Simulation summary

compound  space group  system  experimental value  theory  remark  result
LaCuOSe  P4/nmm, No. 129  -  -  DD-r2SCANH with spin-orbit coupling  -  DD-r²SCANH direct–fundamental gap difference Eg,dir − Eg 0.00 eV
CaCu2Te2  R-3m, No. 166  -  -  HSE06  -  calculated band gap 1.19 eV
LiScU2O4Cl8(001) slab  P-1, No. 2  -  -  HSE06, with the vacuum from r2SCAN+rVV10  -  hybrid-functional (HSE06) electron affinity at the most stable facet 5.47 eV
Rb6K12Tm6RhV11O48  P31m  -  -  r2SCAN  -  ΔEf -2.73 eV per atom
Ta5W17GeAs  I4mm, No. 107  -  -  r2SCAN  -  crystal density 17.45 g/cm^3; decomposition energy ΔEd (compound minus competing phases) 72 meV per atom; cohesive energy 7.65 eV per atom; density of states at the Fermi level 0.42 per eV per atom
ordered Mg0.2Zn0.8Te  P3m1, No. 156  -  -  r2SCAN+rVV10  -  net magnetic moment μ 0.00 μB per atom
LaBO3  C2/c, No. 15  -  LaBO3 (high-temperature monoclinic, P21/m): density 5.06 g/cm³ (directly measured density)  HSEsol  -  calculated Eg (direct) 6.71 eV; crystal density 5.35 g/cm^3; decomposition energy ΔEd (compound minus competing phases) -54 meV per atom
MnSc4Cr5ReO28  P1  -  -  r2SCAN+rVV10  -  crystal density 3.08 g/cm^3; cohesive energy 5.49 eV per atom
Hf4N5H2  P-3m1, No. 164  -  -  PBEsol  -  surface energy for the energetically favored orientation and termination 0.09 J/m²; work function of the most stable termination of the lowest-energy surface 2.26 eV
HfNbBC(101) slab  Cmcm, No. 63  -  -  r2SCAN  -  electron work function 3.86 eV
SrLa23V7BO48  Pm, No. 6  -  -  HSE06  -  calculated band gap 2.33 eV
CdZn2Sn3N6  C2, No. 5  -  -  r2SCAN+rVV10  -  ΔEf -0.06 eV per atom
Ba2YInO3  P4/nmm, No. 129  -  -  r2SCAN  -  crystal density 5.43 g/cm^3; decomposition energy ΔEd (compound minus competing phases) 109 meV per atom; cohesive energy 5.34 eV per atom; density of states at the Fermi level 0.21 per eV per atom
ordered K0.5Na0.5Sr2Ti2TaN6  P4/nmm, No. 129  -  -  r2SCAN  -  crystal density 5.23 g/cm^3; decomposition energy ΔEd (compound minus competing phases) 43 meV per atom; cohesive energy 5.62 eV per atom
Mg11V10O21  P-3m1  -  -  r2SCAN  -  shear modulus μ 123 GPa; Young's modulus (Y) 301 GPa
NdHoB2N4  R32, No. 155  -  -  r2SCAN  4f levels left out  calculated Eg (direct) 2.78 eV
LiSc4Fe3Ir8  Pm-3m, No. 221  -  -  r2SCAN  -  net magnetic moment μ 0.85 μB per atom
CaNiSi  Pnma  -  -  r2SCAN  -  ΔEf -0.51 eV per atom
AgSn3Te4  Pm-3m  (100) surface  -  r2SCAN  -  specific surface energy 0.22 J/m²
Ti3Ta2Re4Pd  P4/mmm  (100) surface  -  r2SCAN  -  specific surface energy 3.10 J/m²
ZnGa4SnSi3O15  P2_1/m, No. 11  carriers: electrons  -  HSE06 with spin-orbit coupling where it matters, at 300 K  -  m*_DOS,e (HSE06) 0.45 m_e
LiMgScTeO6  R3, No. 146  pair: Li Mg  -  PET-MAD, in a cluster expansion on structures that the potential relaxed and DFT didn't  -  order–disorder transition temperature from an MLIP-based cluster expansion 580 K; temperature of complete disorder from a cluster expansion fitted to a machine-learned potential 3180 K; antisite fraction at 1000 K from an MLIP-based cluster expansion 33.2 %; ordering energy ΔE_ord (CE trained on ML potential energies) 8 meV per atom
SiC  Pnma, No. 62  -  SiC (R3m): volume 10.35 Å³/atom (diffraction)  r2SCAN  -  atomic volume 10.4 Å3/atom
La4Y2O9  C2/m  -  -  G0W0 with the Bethe-Salpeter equation (from r2SCAN)  estimated for the indirect exciton, with the direct one at 5.31 eV  calculated optical energy gap from BSE on top of G0W0 5.09 eV